Ga₃Ge₂ in #127, lattice parameters set to Al₃Ge₂ values | GGA-PBE (remark: doubtful) | average DOS within approximately ±0.2 eV of the Fermi level: 0.405 states/eV per atom
MoTaSe4 in P-6m2 | MS2 | average DOS within approximately ±0.2 eV of the Fermi level: 0.427 states/eV per atom
GaIn₂ in #189 | GGA-PBEsol | average DOS within approximately ±0.2 eV of the Fermi level: 0.457 states/eV per atom
Co₂FeNi in #12 | r2SCAN+rVV10 | average DOS within approximately ±0.2 eV of the Fermi level: 0.763 states/eV per atom | average Fermi velocity: 3.491 10⁵ m/s | spin polarization near the Fermi level: -66.31 % | largest on-site spin moment: 2.881 μ_B
CSi₃ in #160 | rSCAN | average DOS within approximately ±0.2 eV of the Fermi level: 0.159 states/eV per atom | average Fermi velocity: 6.626 10⁵ m/s
MoGeSi in Cmmm, -1.2% uniaxial strain along [001] | revPBE | average DOS within approximately ±0.2 eV of the Fermi level: 0.151 states/eV per atom
As₂Co₂La in #139, lattice parameters set to LaPd₂As₂ values | GGA-PBE | average DOS within approximately ±0.2 eV of the Fermi level: 0.650 states/eV per atom | spin polarization near the Fermi level: -10.04 % | largest on-site spin moment: 1.000 μ_B | unscreened plasma energy averaged over polarisation directions: 3.501 eV | Drude plasma frequency for light polarized in the basal plane: 3.319 eV | intraband plasma frequency ω_p (E ∥ c): 3.838 eV
WC-type NNb | DFT-LDA | average DOS within approximately ±0.2 eV of the Fermi level: 0.124 states/eV per atom | shear modulus (VRH average): 236.1 GPa | Young's modulus (Voigt–Reuss–Hill average): 579.3 GPa | ΔE relative to I41md: -30.68 meV per atom [measured: NNb (hexagonal epsilon-NNb, P63/mmc): shear modulus = 200.5 GPa (ceramic, 300 K, ultrasonic interferometry); NNb (ε, hexagonal, P63/mmc): Young's modulus = 480 GPa]
delta-Sb₂Te, under biaxial strain of +1% in the (0001) plane, other dimensions fixed | r2SCAN+rVV10 (remark: doubtful) | average DOS within approximately ±0.2 eV of the Fermi level: 0.080 states/eV per atom
CoNbNiY in #38, at p = 6 GPa | SCAN | average DOS within approximately ±0.2 eV of the Fermi level: 0.732 states/eV per atom | average Fermi velocity: 3.170 10⁵ m/s
InSnTe₂ in #123, (001) biaxial strain, ε = -1% | GGA-PBEsol (remark: doubtful) | average DOS within approximately ±0.2 eV of the Fermi level: 0.403 states/eV per atom
RuCoPtSi6 in P3m1, +0.75% shear strain between [1-100] and [0001] | GGA-PBEsol | average DOS within approximately ±0.2 eV of the Fermi level: 0.379 states/eV per atom | energy relative to the unstrained structure: 1.868 meV per atom | shearing stress: 0.315 GPa